Simulation summary

In experiments on PbTe (Fm-3m), the volume is 33.73 Å³/atom (diffraction). When the lead telluride PbTe (space group #194) is calculated with DFT-LDA, the volume is 32.6 Å³ per atom. We ran SOGGA11 on SiSn (space group P-6m2) (+1.6% biaxial strain in the (0001) plane) and found that its volume is 27.7 Å³ per atom. We ran AM05 on ZrTiAs (space group I4/mmm) (at 10 GPa) and found that its volume is 16.2 Å³ per atom. When As2Ga4InSb3 (space group #44) (+2% biaxial strain parallel to (001)) is calculated with DFT (r2SCAN), the volume is 28.1 Å³ per atom. We ran DFT (PBEsol) on the Zr-Fe-Au compound ZrFe4Au (space group #216) and found that its volume is 13.2 Å³ per atom. In the lab, Cu2O (Pn-3m) shows a volume of 12.97 Å³/atom (diffraction). We ran MS0 on cuprite (Cu2O) and found that its volume is 12.9 Å³ per atom. We ran r2SCAN+SOC on the Al-Ag-Cu compound Al2AgCu5 (space group #123) and found that its volume is 12.9 Å³ per atom. When Br3IPt (space group #12) is calculated with PET-OMAD-S+D3(BJ) (machine-learned potential), the volume is 25.4 Å³ per atom. We ran rSCAN on the Ti-Ir-Al compound Ti2IrAl5 (space group #21) and found that its volume is 15.1 Å³ per atom. We ran SevenNet-l3i5 (machine-learned potential) on the Ca-Pd-Ag compound CaPdAg4 (space group #216) (+1% biaxial strain parallel to (111)) and found that its volume is 20.0 Å³ per atom. When the Ti-Nb-Mo-Cu compound TiNbMoCu (space group #216) (+0.5% biaxial strain parallel to (001)) is calculated with DFT (PBEsol), the volume is 15.2 Å³ per atom. In the lab, C5H3ClN2O2 (P1) shows a volume of 11.50 Å³/atom (100 K, diffraction). When C5H3ClN2O2 (space group P1) is calculated with r2SCAN+D3(BJ), the volume is 11.2 Å³ per atom. We ran DFT-LDA on AgAu2ClSe3Te (space group #8) and found that its volume is 23.8 Å³ per atom. We ran WC on BGaP2 (space group #115) (-0.5% uniaxial deformation along [001]) and found that its volume is 15.7 Å³ per atom. We ran r2SCAN+D3(BJ) on Pt4NbW3 (space group I4/mmm) and found that its volume is 15.3 Å³ per atom. We ran PET-MAD-S 1.6 (machine-learned potential) on the cadmium zinc telluride Cd2Zn5Te7 (space group #160) and found that its volume is 30.3 Å³ per atom. We ran DFT (PBEsol) on the Mg-La-Cu-Al compound MgLaCu2Al (space group #119) and found that its volume is 19.3 Å³ per atom. We ran r2SCAN+rVV10 on SSnTe7Zr3 (space group #156) (-2.4% biaxial strain parallel to (0001)) and found that its volume is 29.5 Å³ per atom. When the Hf-Mo-Au compound Hf2MoAu (space group #225) is calculated with DFT (PBEsol), the volume is 18.1 Å³ per atom. When TaWSi2C4 (space group P3m1) is calculated with hybrid DFT (HSE06), the volume is 11.8 Å³ per atom. We ran MACE-MPA-0 (machine-learned potential) on BrCa2Cl5Li2 (space group #1) and found that its volume is 25.3 Å³ per atom. When Al4SiGe3P4 (space group Cm) (-1% biaxial strain in the (001) plane) is calculated with DFT (PBEsol), the volume is 20.8 Å³ per atom. When the Y-Zr-Co-Al compound YZrCo3Al (space group #160) is calculated with DFT (PBEsol), the volume is 14.6 Å³ per atom. When Ag2SiSrTe4 (space group #23) is calculated with hybrid DFT (HSE06), the volume is 31.2 Å³ per atom. We ran DFT (PBEsol) on the aluminum nickel phosphide AlNiP (space group #194) and found that its volume is 13.5 Å³ per atom. We ran DFT (r2SCAN) on Zr2NbIr2 (space group Immm) and found that its volume is 19.2 Å³ per atom. When the beryllium zinc telluride BeZn2Te3 (space group #156) (under an applied pressure of 1.5 GPa) is calculated with r2SCAN+SOC, the volume is 25.9 Å³ per atom. When the W-Nb-Mo compound W4Nb7Mo (space group #139) is calculated with DFT (r2SCAN), the volume is 17.0 Å³ per atom. When Si3Ge (space group Fm-3m) is calculated with r2SCAN+rVV10, the volume is 15.4 Å³ per atom. As measured, VIr (P4/mmm) has a volume of 14.00 Å³/atom (diffraction). When the V-Ir compound VIr (space group #141) is calculated with HISS, the volume is 13.3 Å³ per atom. When the cadmium mercury zinc sulfide Cd2Hg2ZnS5 (space group #160) (-1.5% biaxial strain parallel to (0001)) is calculated with Stillinger-Weber (force field), the volume is 23.4 Å³ per atom. When the hafnium platinum silicide HfPt6Si4 (space group #187) is calculated with hybrid DFT (HSE06), the volume is 15.1 Å³ per atom.